Within PBE, a two-dimensional structure of HfZrSe<sub>4</sub> (+1% biaxial strain in its plane) is found to have a calculated energy gap of 0.6 eV.
monoclinic InGaAs<sub>2</sub> (Cm) was studied in SCAN, where its calculated energy gap equals 0.0 eV. In the lab, Ga0.5In0.5As (alloy, F-43m) shows a band gap of 0.72 eV (polycrystal, 300 K, direct, n = 5e16 to 2.5e18 cm-3, photoconductivity).
monoclinic HfSi<sub>3</sub>O<sub>8</sub> (P2) was studied in HSEsol, where its calculated energy gap equals 6.4 eV.
Within PBEsol+SOC, cubic Al<sub>4</sub>PAs<sub>3</sub> (P-43m) (+1% uniaxial strain along [001]) is found to have a calculated energy gap of 1.1 eV.
Within WC, trigonal Ga<sub>3</sub>P<sub>2</sub>As (P3m1) is found to have a calculated energy gap of 1.1 eV.
Within PBE, rhombohedral Fe<sub>2</sub>Co<sub>2</sub>Ni (R3m) (-3% biaxial strain in the (0001) plane) is found to have a calculated energy gap of 0.0 eV.
hexagonal GeSiC<sub>2</sub> (P6<sub>3</sub>mc) was studied in HSE06@PBE, where its calculated energy gap equals 3.2 eV.
Ga2AlNP2 (Imm2) was studied in GW (G0W0@PBE), where its calculated energy gap equals 1.1 eV.
orthorhombic Ni<sub>4</sub>AuCuSn<sub>2</sub> (Amm2) (-1% uniaxial strain along [100]) was studied in WC, where its calculated energy gap equals 0.0 eV.
B2 ScPt was studied in PBE, where its calculated energy gap equals 0.0 eV. When it is measured, the band gap is 0 eV (CsCl type, a metal, no gap).
monoclinic WMo<sub>3</sub>S<sub>3</sub>Te<sub>5</sub> (Pm) (at 3 GPa) was studied in LDA, where its calculated energy gap equals 0.5 eV.
monoclinic PbMg<sub>5</sub>S<sub>3</sub>Se<sub>3</sub> (Cm) was studied in r2SCAN0, where its calculated energy gap equals 3.8 eV.
Within HSE06@PBE, hexagonal Ga<sub>2</sub>SeS (P-6m2) (P-6m2 order with 33% unlike pairs) is found to have a calculated energy gap of 1.8 eV.
Within GW (G0W0@PBE), rutile TiO<sub>2</sub> (P4<sub>2</sub>/mnm) is found to have a calculated energy gap of 3.2 eV. In the lab, it shows a band gap of 3.05 eV (rutile, 298 K).
orthorhombic Ti<sub>3</sub>WIrCu<sub>5</sub> (Amm2) (at 8 GPa) was studied in BLYP, where its calculated energy gap equals 0.0 eV.
tetragonal SnSiO<sub>4</sub> (P-42<sub>1</sub>m) (on the lattice of SnGeO4) was studied in LAK, where its calculated energy gap equals 2.0 eV.
wurtzite SiGe (P6<sub>3</sub>mc) was studied in GW (G0W0@PBE), where its calculated energy gap equals 0.9 eV. In the lab, Si0.5Ge0.5 (alloy, amorphous) shows an optical gap of 1.43 eV (film, hydrogenated a-Si,Ge:H, about 50 at.% Ge, magnetron sputtered, Tauc plot).
Within PBEsol, orthorhombic HfTa<sub>2</sub>Ge<sub>6</sub> (C222) (-3% biaxial strain in the (100) plane) is found to have a calculated energy gap of 0.0 eV.
hexagonal MoReTe<sub>4</sub> (P-6m2) (at 2 GPa) was studied in LDA, where its calculated energy gap equals 0.0 eV.
Within r2SCAN0, rhombohedral MgInAlO<sub>4</sub> (R3m) (at 6 GPa) is found to have a calculated energy gap of 5.7 eV.
Within HSE06@PBE, wolframite InNbO<sub>4</sub> is found to have a calculated energy gap of 4.9 eV.
tetragonal WO<sub>3</sub> (P4/nmm) was studied in HSE06, where its calculated energy gap equals 1.7 eV. As measured, WO3 (monoclinic) has a band gap of 2.6 eV (approximate value).
Within PBE, YScSi2O7 (C2) (+2% uniaxial strain along [100]) is found to have a calculated energy gap of 4.6 eV.
monoclinic Sc<sub>3</sub>In<sub>2</sub>Al<sub>3</sub>N<sub>8</sub> (Cm) was studied in SCAN, where its calculated energy gap equals 2.3 eV.
CsCl-type IrAl (at 6 GPa) was studied in PBE, where its calculated energy gap equals 0.0 eV.
Within PBE0@PBE, Ga3AlP4 (Amm2) (-1% biaxial strain in the (001) plane) is found to have a calculated energy gap of 2.9 eV.
Within HSE06@PBE, orthorhombic La<sub>3</sub>TaO<sub>7</sub> (Cmmm) (-0.5% biaxial strain in the (001) plane) is found to have a calculated energy gap of 5.3 eV. In the lab, unstrained La3TaO7 (orthorhombic weberite, Cmcm) shows a band gap of 4.6 eV.
Within HSE06, Al3B5N8 (Amm2) (at 2 GPa) is found to have a calculated energy gap of 4.1 eV.
trigonal Mg<sub>2</sub>ZnO<sub>3</sub> (P-3m1) (-2.4% biaxial strain in the (0001) plane) was studied in HSE06@PBE, where its calculated energy gap equals 5.2 eV.
Within LDA, layered perovskite Li<sub>2</sub>SrTa<sub>2</sub>O<sub>7</sub> (I4/mmm) is found to have a calculated energy gap of 2.1 eV. As measured, it has a band gap of 3.9 eV (powder, diffuse reflectance).
Hg4S2SeTe (P3m1) (P3m1 order with 20% unlike pairs) was studied in PW91, where its calculated energy gap equals 0.0 eV.
wurtzite BeO (+2.4% biaxial strain in the (10-10) plane) was studied in RPBE, where its calculated energy gap equals 7.2 eV. Experimentally, unstrained BeO (wurtzite, P63mc) has a band gap of 10.59 eV.